DFT results

r2SCAN run on MgSc2TaN4 (P2/m), W substituting for Ta, 1 in 4 finished: N(E) within ~0.4 eV of E_F = 0.167 states/eV per atom
rMS-RPBEl run on 4Hb-TaS2 (P63/mmc), sheet, 2 layers (remark: doubtful) finished: vacuum work function = 5.9 eV [experimental value: TaS2 (P-3m1): work function 5.2 eV]
HSE06 run on AuAg14Bi (#38), Bi_Ag× center (site 5 of 7), 32 atoms per supercell, pure elements as reference (remark: doubtful: it includes the strain energy of another functional's geometry) finished: formation energy = 0.2 eV
PET-OMat-S (machine-learned potential) run on Al3Ga3S6TeSe2 (#8) finished: shear sound speed (polycrystalline) = 2.470 km s⁻¹, elastic-constant Debye temperature T_D = 280.0 K
PBEsol run on Sr4Cu2Al3 (#12), (1 1 0)-oriented surface, thickness t = 15.5 Å finished: N(E) within ~0.2 eV of E_F = 0.736 states/eV per atom
HSE06 run on stannite-type Cu2ZnGeTe4, vanadium replacing zinc, site fraction 1/5 finished: maximum site-projected spin moment = 2.280 μ_B
PET-OMat-S (machine-learned potential) run on NiPd3Pt4Bi8 (#164) finished: B_0 = 92 GPa
LDA run on MgTiFe4 (#216), Mn_Mg center, site fraction 1/4 (remark: doubtful: it includes the strain energy of another functional's geometry) finished: substitution energy E_sub = 0.5 eV
PBEsol run on KThCuS3 (#63), V_Th× center, 36-site supercell finished: net spin magnetisation per cell = 3.995 μ_B, maximum site-projected spin moment = 0.272 μ_B
HSE06 run on beta-YDS, Cr_Si center, 25% Cr doping finished: calculated widest band gap in the vicinity of the Fermi level = 4.059 eV, calculated ε(lowest unoccupied) − ε(highest occupied) = 4.059 eV, net spin magnetisation per cell = 2 μ_B, maximum site-projected spin moment = 1.616 μ_B
PBEsol run on Ba2ZrRuO6 (#225) finished: N(E) within ~0.4 eV of E_F = 0.297 states/eV per atom, spin polarisation near the Fermi level = -56.81 %, maximum site-projected spin moment = 1.175 μ_B
PBEsol run on PdNi4 (#139) finished: N(E) within ~0.2 eV of E_F = 1.649 states/eV per atom, spin polarisation near the Fermi level = -76.67 %, Voigt–Reuss–Hill shear modulus = 94.11 GPa, E_Hill = 247.3 GPa, c11 = 361.2 GPa, c12 = 122.3 GPa
r2SCAN run on Ru2PtNiAl4 (#123), Co_Ni center, site fraction 1/4 finished: lattice constant a = 3.010 Å, unit-cell edge length c = 11.61 Å, mean dopant-site bond length (CN = 14) = 2.719 Å, relative change in mean atomic volume = 0.025 %
HSE06 run on CoPdNi (#12) finished: calculated bandgap energy = 0.0 eV
r2SCAN run on ScPb2BiO6 (#14) finished: m_h* (harmonic average over directions) = 2.480 m₀
PET-OMat-S (machine-learned potential) run on Fe2CoPt2Ni (#99) finished: B_0 = 90 GPa
r²SCAN+D3(BJ) run on Zr2TiSe3Te3 (P3m1), P substituting for Se (site 3 of 3), 1 in 12 (remark: doubtful: the average over energy may be far from the value at the Fermi level itself, and can even change the other way) finished: N(E) within ~0.4 eV of E_F = 0.247 states/eV per atom
PET-OMat-S (machine-learned potential) run on W2Mo2Co (#8), (0 1 0)-oriented surface, thickness t = 7.8 Å finished: surface energy σ = 3.0 J m⁻²
HSEsol run on V2Cr2GaSe8 (#44) finished: maximum site-projected spin moment = 3.116 μ_B
LDA run on CuAlSSe (Cc) (remark: doubtful: it includes the strain energy of another functional's geometry) finished: formation energy = -0.8 eV/atom
HSE06 run on body-centered cubic gold finished: calculated bandgap energy = 0.0 eV [experimental value: Au (Fm-3m): band gap 0 eV (a metal, no gap)]
PBEsol run on LiCeCu2P2 (P-3m1), (11-20) surface, 5.9 Å film finished: spin polarisation near the Fermi level = 74.05 %, maximum site-projected spin moment = 0.782 μ_B
r2SCAN run on ZrPd14Au (#123), Zr_Pd× center (site 5 of 5), 32-site supercell finished: mean outward NN displacement Δr around the defect = 0.008 Å, maximum host-atom displacement = 0.209 Å
vdW-DF2 run on Sr2Co2O5 (Cm), Mn substituting for Co (site 1 of 2), 1 in 8 finished: N(E) within ~0.4 eV of E_F = 0.512 states/eV per atom, spin polarisation near the Fermi level = -44.68 %, net spin magnetisation per cell = 16.76 μ_B, maximum site-projected spin moment = 2.742 μ_B